DFT results

Formula & Space group & System & Method & Cell volume per atom [Å^3/atom] & measured \\
\hline
Ag & Fm-3m & - & revPBE & 18.6 & volume 17.05 Å³/atom (293 K, diffraction) \\
tetragonal In4Ni & I4/mmm & - & r2SCAN & 21.6 & - \\
orthorhombic Fe3KF10 & Pma2 & - & PBE+U & 13.2 & - \\
Ge2SeTe & R-3m & - & PBEsol & 23.6 & - \\
cubic Li3Ge & Fm-3m & - & r2SCAN+D3(BJ) & 14.5 & - \\
trigonal CdBeNCl & P3m1 & at 5 GPa & PBE & 16.4 & - \\
hexagonal WC & P-6m2 & - & PBE & 10.5 & volume 10.38 Å³/atom (diffraction) \\
orthorhombic Nb2Pd3Se8 & Pbam & - & r2SCAN & 23.5 & - \\
YScO3 & Imma & - & r2SCAN & 12.6 & - \\
trigonal NbSiC2 & P3m1 & -0.75% uniaxial strain along [1-100] & PBEsol & 12.1 & - \\
monoclinic ordered As2S1.5Se1.5 & Cm & - & MACE-MPA-0+D3(BJ) (machine-learned potential) & 23.2 & - \\
orthorhombic ordered Zr0.5Ti0.5Si2 & Amm2 & - & PBE & 15.6 & - \\